- yttrium(III) telluride (space group Fddd), (100) slab, slab thickness = 8.6 Å: AM05 EA 3.9 eV
- MgMo4Ir5 (space group P4/mmm): DFT (LDA) (remark: doubtful: it includes the strain energy of another functional's geometry) formation energy from the elements -0.3 eV atom⁻¹
- Sc3RhPd2Ga3 (space group P-62m), (10-10) surface, 12.6 Å film: BEEF-vdW workfunction 4.0 eV
- Si3C (space group R3), neutral missing C atom (site 1 of 3), 48-site supercell: r2SCAN+D3(BJ) calculated largest Eg near the Fermi energy 0.366 eV, calculated energy of the lowest unoccupied state relative to the highest occupied state 0.000 eV
- wurtzite indium antimonide, Ir substituting for In, 5.56% Ir substitution: DFT-r2SCAN a 4.602 Å, lattice parameter c 7.569 Å, mean dopant–neighbour distance over the 4 closest atoms 2.551 Å, lattice volume change on a per-atom basis -1.456 %
- VNi2Zn (space group Cmmm): DFT-r2SCAN calculated energy band gap 0.0 eV
- Pd6Sn2Si, (10-10) film, approximately 12 Å thick, indexed in the ordered unit cell, with Pt on the outermost Pd sites: DFT-HSE06 DOS within ~0.2 eV of EF 0.214 states/eV per atom
- Cs2Cu3SnF12 (space group R-3m): DFT-PBEsol (remark: not the ground state) largest local magnetic moment (spin contribution) 0.731 μB [experiment: Cs2Cu3SnF12 (monoclinic low-temperature phase, P21/c): ordered moment = 0.52 μB (for Cu, 10 K, neutron powder diffraction)]
- CsIF (space group I4/mmm): DFT-PBEsol reciprocal of the direction-averaged inverse hole effective mass 1.448 m_e, polycrystalline shear modulus in the Voigt-Reuss-Hill approximation 6.81 GPa, VRH Young's modulus 18.19 GPa, elastic stiffness constant C11 23.35 GPa, elastic stiffness constant C12 9.38 GPa
- NbPd12Sn3 (space group P4/mmm), neutral Sn-on-Pd antisite defect (site 2 of 5), 32-atom cell, chemical potentials of the pure elements: optB86b-vdW (remark: doubtful: it includes the strain energy of another functional's geometry) E_form 2.1 eV
- W2AlGaSe8 (space group Cm): SG4 calculated energy band gap 0.0 eV
- Ru4Rh3 (space group P63/m), (0001) slab, slab thickness = 10.7 Å: DFT-HSE06 (remark: doubtful: it includes the strain energy of another functional's geometry) surface formation energy 2.7 J/m²
- HfTiSi (space group P-62m): PET-OMat-S (machine-learned potential) formation energy from the elements -0.7 eV atom⁻¹
- La2H5 (space group I41/amd), (110) slab, slab thickness = 3.9 Å: DFT (LDA) workfunction 2.5 eV
- CoPSe (space group P213), neutral Co-on-P antisite, 48-atom cell: DFT-HSE06 calculated largest Eg near the Fermi energy 1.633 eV, calculated energy of the lowest unoccupied state relative to the highest occupied state 1.633 eV
- U2Ir2Sn (space group P4/mbm), (100) slab, slab thickness = 7.6 Å: PBEsol+SOC (remark: doubtful) DOS within ~0.2 eV of EF 2.166 states/eV per atom, largest local magnetic moment (spin contribution) 1.621 μB, maximum absolute m_orb over all atomic sites 2.080 μB